Simulation summary

ordered Cd0.5Zn0.5Se0.25S0.25Te0.5 (space group P3m1, No. 156), using the Hg2Zn2SeSTe2 cell parameters by DFT-PBEsol → electron effective mass 0.09 m_e
HfMo2N3 (space group C2/m) by optB86b-vdW → computed band gap 0.00 eV
bismuth tellurium iodide, 2D sheet, biaxial in-plane strain ε = +0.75% by PBEsol+D3 → energy relative to the unstrained structure 0.700 meV atom⁻¹, average in-plane stress (tensile positive) 0.290 N/m
baddeleyite (zirconium(IV) oxide) by DFT-PBE → computed smallest direct gap 3.772 eV [experimental value: smallest direct gap 5.3 eV (monoclinic, electron energy loss spectroscopy)]
GaPbTe (space group R-3m, No. 166), (0001) in-plane biaxial strain of -1.5% by rev-vdW-DF2 → out-of-plane strain normal to (0001) 0.987 %
CdGeI6, sheet by DFT (LDA) → CBM depth below vacuum 5.64 eV
RbLaHf2O6 (space group P4/mmm, No. 123) by DFT-PBE (remark: without LO-TO splitting) → highest phonon wavenumber at q = 0 (without LO–TO splitting) 748 cm⁻¹
Ga4Al2P3N3 (space group Pm, No. 6) by DFT-PBEsol → crystal density 4.259 g/cm3, average distance from each atom to its closest neighbor 2.050 Å, a-axis length 6.076 Å, lattice parameter b 3.491 Å, c-axis lattice parameter 8.599 Å, β angle of the conventional unit cell 90.33 °
MoTeO6 (space group Pmn21, No. 31), (010) in-plane biaxial strain of -2% by rev-vdW-DF2 → maximum distance from Te to its first-shell neighbors 1.980 Å, out-of-plane strain normal to (010) 2.659 %
cubic Laves phase Au2Bi by DFT (LDA) → DOS within ~0.2 eV of EF 0.228 states/eV per atom
antiperovskite Gd3AlC by CHGNet 0.3.0 (machine-learned potential) → volume 24.2 Å3/atom
orthorhombic La2TiO5, (001)-plane biaxial strain: +2%, cell clamped out of plane by PET-MAD-S 1.6 (machine-learned potential) → energy relative to the unstrained structure 9.049 meV atom⁻¹, ⟨σ∥⟩ (tension positive) 4.398 GPa
D022 tantalum trialuminide (space group I4/mmm, No. 139), under uniaxial strain of -2% in the [001] direction by DFT (LDA) → volume 15.1 Å3/atom [experimental value: unstrained TaAl3 (I4/mmm): volume 15.75 Å³/atom (293 K, diffraction)]
ordered CdS0.5Se0.5 (space group P-6m2, No. 187) by DFT-PBEsol → volume 21.4 Å3/atom
Pb2TeS (space group Ima2), on the lattice of In2TeS by DFT-PBE → average distance from each atom to its closest neighbor 2.942 Å, mean first-shell distance ⟨R⟩ for the Pb site 3.596 Å
Li2YBiS4 (space group C2/m, No. 12) by PET-MAD-S 1.6+D3(BJ) (machine-learned potential) → volume 20.4 Å3/atom
RbPb2I5 (space group I4/mcm, No. 140), at 4 gigapascals by PBE0@PBE → computed band gap 3.00 eV
WAl4 (space group Cm, No. 8), under uniaxial strain of -0.5% in the [001] direction by DFT-r2SCAN → a-axis length 5.239 Å, lattice parameter b 17.70 Å, c-axis lattice parameter 5.173 Å, crystal density 6.147 g/cm3, average distance from each atom to its closest neighbor 2.607 Å, min. Al–1NN distance 2.538 Å [experimental value: unstrained WAl4 (Cm): density 6.04 g/cm³ (X-ray)]
Pb2ZrTiO6 (space group P4/mmm) by MACE-MPA-0 (machine-learned potential) → ΔEf -2.47 eV/atom
orthorhombic ruthenium diboride, under uniaxial strain of -0.8% in the [100] direction by DFT-PBEsol (remark: without LO-TO splitting) → highest phonon wavenumber at q = 0 (without LO–TO splitting) 843 cm⁻¹
plumbous oxide (space group Pmn21, No. 31) by rVV10 → crystal density 9.503 g/cm3, average distance from each atom to its closest neighbor 2.276 Å, a-axis length 3.574 Å, lattice parameter b 6.023 Å, c-axis lattice parameter 3.624 Å, Pb-site bond length averaged over the 3 nearest neighbours 2.377 Å [experimental value: PbO (phase not stated): density 9.5 g/cm³ (given as relative density)]
Ti2TaNbCo8 (space group R3m), at 2.5 GPa by DFT-PBE → computed band gap 0.00 eV
ordered PdGe0.5Si0.5 (space group P21, No. 4) by DFT-PBEsol → a-axis length 4.952 Å, lattice parameter b 4.706 Å, c-axis lattice parameter 5.153 Å, crystal density 8.726 g/cm3, average distance from each atom to its closest neighbor 2.480 Å, β angle of the conventional unit cell 96.38 °
ordered Ge0.7Si0.3 (space group R3m, No. 160) by SCAN (remark: doubtful: it includes the strain energy of another functional's geometry) → ΔEf 0.03 eV/atom